DFT results

[HSE12s+SOC] triclinic C11H12FIN4O3 (P1, No. 1), P = 0.5 GPa: m_e* = 1.59 m_0
[PBEsol] triclinic CdCu4S4Se4Si2Zn (P1, No. 1), uniaxially strained by +0.5% along [010]: m_e* = 0.13 m_0
[r2SCAN+rVV10] monoclinic AsGa2In2P3 (Pm, No. 6), (001) biaxial strain, ε = -0.75%: m_e* = 0.09 m_0
[r2SCAN-L] Li3BiO4 (I-42m): m_e* = 0.52 m_0
[rVV10] triclinic C8H6I4 (P-1, No. 2) (remark: doubtful): m_e* = 5.06 m_0
[r2SCAN] monoclinic AlGaO3 (C2/c, No. 15), (001) biaxial strain, ε = -0.8%: m_e* = 0.35 m_0
[LDA] orthorhombic potassium bisulfide (Pmm2, No. 25): m_e* = 0.46 m_0
[r2SCAN] NbZrTi2O8 (P422) (remark: doubtful: the gap is so narrow that the bands may be inverted): m_e* = 2.77 m_0
[r2SCAN] monoclinic F6SrW (C2/m, No. 12) (remark: doubtful: it relaxed to a cell whose proportions differ from the given one's by over 8%): m_e* = 8.68 m_0
[PBEsol+D3] NaGaGeO4 (I-4): m_e* = 0.40 m_0
[PBEsol] Mg5MnS6 (C2/m) (remark: doubtful): m_e* = 0.83 m_0
[rVV10] triclinic C16H11ITe (P1, No. 1): m_e* = 1.33 m_0
[mBJ] CuAu-type GaInP2, (001) biaxial strain, ε = -2.4% (remark: doubtful): m_e* = 0.25 m_0 [experiment: GaInP2 (alloy, F-43m): electron mass = 0.092 m_e (film, optically detected cyclotron resonance)]
[PBEsol] monoclinic AsGa4In3P6 (Cm, No. 8), -2.25% equibiaxial strain in (100), other strain components zero: m_e* = 0.09 m_0
[PBEsol] monoclinic Ga2SSeTe (Cc, No. 9): m_e* = 0.35 m_0
[HSE06] cubic F6GaK2Li (Fm-3m, No. 225), P = 10 GPa: m_e* = 0.67 m_0